Within DFT (PBE), tantalum pentoxide (Ta2O5) in C2/m, no. 12 is found to have a volume of 18.5 Å³/atom. In experiments on Ta2O5 (Pmmm), the volume is 12.73 Å³/atom (diffraction).
ordered WSe0.5Te1.5 in P3m1, no. 156 (P3m1 configuration, 20% heteroatomic pairs) was studied in r2SCAN+rVV10, where its volume equals 24.3 Å³/atom.
ordered Sn0.2Si0.3Ge0.5 in Imm2, no. 44 (under uniaxial strain of +1.5% in the [010] direction) was studied in DFT (PBEsol), where its volume equals 24.1 Å³/atom.
Within PET-OMat-S (machine-learned potential), Ga5ScN6 in Cm, no. 8 is found to have a volume of 12.2 Å³/atom.